Computed values

triclinic C12H11N3OS (#2) | r²SCAN+rVV10 | bulk over shear modulus 2.14 | longitudinal sound speed 3.91 km/s | transverse sound speed 2.10 km/s | mean sound speed 2.34 km/s | Debye temperature 330 K | minimum lattice thermal conductivity 1.0 W/(m K)
tetragonal Cs2AgCdF6 (#139) | r²SCAN shifted to the HSE06 gap | theoretical onset above band gap 0.17 eV | onset of direct absorption at 10 per μm 2.74 eV | direct absorption at 589 nm 0.00 per μm | efficiency of an ideal solar cell 0.5 μm thick by direct absorption 10.1 %
monoclinic CaZn(AsO4)F (#15) | r2SCAN meta-GGA | density 4.44 g/cm³
Ru2MnSn (P4/mmm) | r2SCAN meta-GGA | largest spin moment within a sphere 3.68 μB [measured: Ru2MnSn (Fm-3m): ordered moment 3.4 μB (for Mn, 15 K, neutron powder diffraction)]
orthorhombic CdBeSe2 (#26) | r2SCAN meta-GGA | hole mass (along a) 0.24 m_e | hole mass (along b) 1.9 m_e | hole mass (along c) 2.0 m_e
orthorhombic Pt3Sb2 (#72) | r2SCAN meta-GGA | colour CIELAB (L*) 78 | colour CIELAB (a*) 1 | colour CIELAB (b*) 3 | colour CIELAB (C*) 4
tetragonal Sc3Pd2Zn (#123) | r2SCAN meta-GGA (remark: metallic, and in good metals electrons carry most of the heat) | electronic thermal conductivity by Wiedemann Franz at 300 K 40 W/(m K) | bulk over shear modulus 2.39 | longitudinal sound speed 5.09 km/s | transverse sound speed 2.64 km/s | mean sound speed 2.96 km/s | Debye temperature 336 K | minimum lattice thermal conductivity 0.84 W/(m K)
rhombohedral Y3MgN (#167) | r2SCAN meta-GGA | nearest neighbours (Y–N) 2.44 Å | nearest neighbours (Y–Mg) 3.30 Å
VW (P4/nmm) | r2SCAN meta-GGA | permittivity at 633 nm (ε1) -0.27 | permittivity at 633 nm (ε2) 25
orthorhombic Nb2RhGa (#47) | r2SCAN meta-GGA | interband ε2 (3 eV) 19 | interband ε2 (5 eV) 11
orthorhombic MnNi5Zn6 (#71) | r2SCAN meta-GGA | magnetisation 0.30 T | spin polarisation at Fermi level -17 %
AgIn2S3Cl (R-3m) | r2SCAN meta-GGA | hole mass (in the ab plane) 0.97 m_e | hole mass (along c) 10 m_e
orthorhombic V2ReSi (#40) | r2SCAN meta-GGA | nearest neighbours (V–V) 2.32 Å | nearest neighbours (V–Re) 2.36 Å | nearest neighbours (V–Si) 2.59 Å
tetragonal La8PtGe5 (#82) | r2SCAN meta-GGA | resistivity times mean free path along worst axis 354 ×10⁻¹⁶ Ω m²
hexagonal Nb3NiAl3Si2 (#189) | r2SCAN meta-GGA | reflectance (450 nm) 51 % | reflectance (550 nm) 42 % | reflectance (633 nm) 62 % | reflectance (650 nm) 64 %
tetragonal AgIn4GaSe8 (#111) | r²SCAN+rVV10 | gap slope with pressure 33.7 meV/GPa | theoretical gap slope with log volume -1.13 eV | theoretical least direct gap slope with log volume -0.57 eV | hydrostatic bulk modulus 33.6 GPa